Computed values

Crystal, Symmetry, lab value, Theory, Remark, net magnetic moment μ [μB/atom]
Heusler Ni2MnSn, Fm-3m, "saturation moment per atom = 1 μB (L2_1 Heusler, 3 K, SQUID M(H) extrapolated from 7 T)", r2SCAN+rVV10, -, 1.10
kotoite-type nickel orthoborate, -, -, r2SCAN0, in its own antiferromagnetic order, 0.00
perovskite potassium copper fluoride, #140, -, rVV10, in its own antiferromagnetic order, 0.00
manganese metasilicate, #14, -, r2SCANh, in its own antiferromagnetic order, 0.00